First-principles data

PBEsol predicts that MoSi2-type Ti2Pd ((001) plane strained biaxially by +1.5%, remaining dimensions unchanged) has a N(E) within ~0.2 eV of EF of 0.634 states/eV per atom, an average band velocity magnitude at EF of 4.149 10⁵ m/s, a direction-averaged Drude plasma frequency of 4.441 eV, a free-carrier plasma energy in the ab plane of 4.697 eV, an unscreened plasma frequency along c of 3.879 eV and a directionally averaged resistivity–mean free path product of 11.34 10⁻¹⁶ Ω m².

GW (G0W0@PBE) gives antifluorite Be2C (under 20 GPa pressure) a theoretical bandgap energy of 2.02 eV.

PET-MAD-S 1.6 (machine-learned potential) predicts that hcp Re (space group P63/mmc) (-3% biaxial strain in the (10-10) plane) has a wavenumber of the lowest-lying optical phonon at the Brillouin zone centre (negative if imaginary) of 136.4 cm⁻¹.

PBEsol predicts that half-Heusler MgAgSb has a N(E) within ~0.4 eV of EF of 0.161 states/eV per atom, a Hill shear modulus of 19.59 GPa, an E_VRH of 53.59 GPa, a C11 of 79.41 GPa, a C12 of 61.49 GPa and a C44 of 32.83 GPa. Experimentally, MgAgSb (I-4c2) has a Young's modulus of 55 GPa (polycrystal, nanostructure, indentation).